DFT results

compound  symmetry  system  functional  remark  result  observed
ZnSnPAs  P3m1, #156  -  PBEsol  -  E_form -0.13 eV/atom  -
MnFeCo  I4mm  +2% uniaxial strain along [100], other dimensions held  PBEsol  -  theoretical energy band gap 0.00 eV  -
barium scandium silicide (BaSc4Si3)  P4/mmm, #123  -  PBE  -  E_form -0.51 eV/atom  -
hcp copper  -  +0.75% (10-10) biaxial strain  PBEsol  -  volume per atom 11.5 Å³/atom  unstrained Cu (Fm-3m): volume 11.81 Å³/atom (diffraction)
HfSi2C2Sn  Imm2  -  PBEsol  -  E_form -0.01 eV/atom  -
indium aluminum gallium sulfide (InAl2GaS6)  R3, #146  +1.2% (11-20) biaxial strain  HSE06@PBE  -  theoretical minimum direct energy gap 2.779 eV  -
scandium gallium oxide (ScGaO3)  C2/m, #12  +2.4% (010) biaxial strain  PBEsol  -  theoretical energy band gap 3.10 eV  -
B1 barium sulphide  -  at 1 gigapascals  r²SCAN  -  cell parameter a 6.376 Å; mass density 4.340 g/cc; ⟨d_NN⟩ 3.188 Å; minimum first-shell coordination distance d_min of Ba 3.188 Å; first-shell Ba bond distance (max.) 3.188 Å; change in cell volume -2.093 %  BaS (Fm-3m) at ambient pressure: density 4.25 g/cm³ (given as specific gravity); BaS (rock salt, Fm-3m) at ambient pressure: a = 6.39 Å
TiSiO4  P-3m1  on the lattice of HfSiO4  PBE  -  electron effective mass 1.38 m_e  -
Ba2RuNbO6  P4/mmm  +1% uniaxial strain along [110]  LAK  -  density of states within about 0.2 eV of the Fermi energy 0.199 states/eV per atom; spin polarisation near the Fermi level -82.42 %; maximum site-projected spin moment 0.836 μB  -
Hf3Si3N8  R3, #146  with the lattice vectors of Hf3Ge3N8  PBE0@PBE  -  theoretical energy band gap 3.85 eV  -
SrMg4Ti  P-6m2  -  r²SCAN  -  density of states within about 0.4 eV of the Fermi energy 0.722 states/eV per atom; spin polarisation near the Fermi level -8.97 %; maximum site-projected spin moment 1.165 μB  -
GaP (gallium(III) phosphide)  R-3m, #166  -  PET-MAD-S 1.6 (machine-learned potential)  -  volume per atom 20.3 Å³/atom  GaP (F-43m): volume 20.24 Å³/atom (diffraction)
WMoN2  P-3m1  +0.75% shear strain between [1-100] and [0001]  PBE  -  density of states within about 0.2 eV of the Fermi energy 0.432 states/eV per atom; Fermi velocity averaged over the Fermi surface 7.427 10⁵ m/s  -
BiScO3 (bismuth scandate)  Pm-3m, #221  -  PBEsol  doubtful: it includes the strain energy of another functional's geometry  ΔE relative to R3c 308.4 meV per atom  -
calcite-type cadmium carbonate  -  ε_biax = -3.6% in the (10-10) plane, all other strains zero  HSE06@PBE  -  theoretical minimum direct energy gap 5.591 eV  -